First-principles data

r²SCAN predicts that ZnK4O3 in Aea2 has a V/N of 21 A^3/atom.
VASP (PBE, initial state) predicts that H–Si(NH)–O–Si(NH)–OCH3 dimers at −1% strain has a N 1s core-level shift of -0.83 eV and a Si 2p chemical shift for the right-hand atom of 0.90 eV.
r2SCAN+rVV10 predicts that Bi2Ba2O5 in C2/c has a magnetization M of 0.0 μB per atom.
r²SCAN predicts that U2O2TeS in P4mm (remark: the magnetic order is undecided) has a magnetization M of 0.7 μB per atom.
r²SCAN gives a Mo6PbS8 Chevrel phase(21-31) slab a γ_surf of 0.5 J m-2.
r²SCAN gives Ag3KS2 in R-3m a computed direct band gap of 1.34 eV.
RPBE gives a Pt2Th(100) slab in Fd-3m an E_ads(H) from RPBE of -0.74 eV, a ΔE_CH3* (RPBE) of -0.06 eV and a RPBE adsorption energy of H relative to that of CH3 of -0.68 eV.
PET-MAD, on a structure that it relaxed and DFT didn't gives a CoTbGe3(100) slab in I4mm a C adsorption energy from a machine-learned potential (structure relaxed with the same potential) of 2.02 eV, an E_ads(CH3) from MLIP relaxation of 0.35 eV and a carbon adsorption energy minus CH3 adsorption energy, relaxed and evaluated with a machine-learning interatomic potential of 1.66 eV.
r2SCAN+rVV10 gives RhSbS in P2_13 a V/N of 18 A^3/atom.
VASP (LDA) predicts that indium ejected from its site in the InSb lattice has a barrier height for the return path of 0.522 eV and a relaxation volume per defect pair of -20.2 Å³.
r²SCAN predicts that TlPd3 in I4/mmm has a V/N of 17 A^3/atom.
r²SCAN predicts that Li2La3Rh7 in R-3m has a formation energy from the elements of -0.5 eV atom⁻¹.
When GaO(OH) (Pnma) is measured, the volume is 8.22 Å³/atom (293 K, diffraction). r²SCAN gives GaO(OH) in Cmc21 a V/N of 9 A^3/atom.
r²SCAN predicts that MoS2: monolayer MoS2 with 2 Mo and 1 Pd added, structure 692ebd has an energy relative to the initial configuration of -3.75 eV.
r2SCAN-D4 gives Zn(aminopyrazine)(pyrazine)SiF6 at +0.6% strain a binding energy E_bind for Xe of 30.6 kJ/mol.
Our DFT code (PBEsol) predicts that Si: silicon with 1 F and 2 Si added, structure 11c093 has an energy relative to the initial configuration of -1.55 eV.
VASP (PBE, initial state) gives H–Si–Si(O)–OH dimers at +1.5% strain an O 1s core-level shift of -0.41 eV and a Si 2p chemical shift for the right-hand atom of 0.50 eV.
rev-vdW-DF2 predicts that a SnAgF7(001) slab in P-1 has a VBM depth below vacuum of 9.6 eV.
r2SCAN+rVV10 predicts that PtThSi in I4_1md has a V/N of 21 A^3/atom.
RPBE predicts that Rh(111) at +2% strain has a d-band centre position Ed of -1.69 eV, a minimum exchange energy with the second layer of 0.00 eV and a deviation of OH above the scaling line of 0.01 eV.
r²SCAN gives a Ga4W(110) slab in Im-3m a γ_surf of 1.5 J m-2.
r²SCAN predicts that a FePrSi2(001) slab in P2_1/m has a γ_surf of 1.4 J m-2.
HSE06 gives CdSb2O6 in P4_2/mnm a computed direct band gap of 2.21 eV.
r2SCAN+rVV10 predicts that a La3KP2Te2(0001) slab in R-3m (alternate slab termination) (remark: may be polar) has a γ_surf of 0.9 J m-2.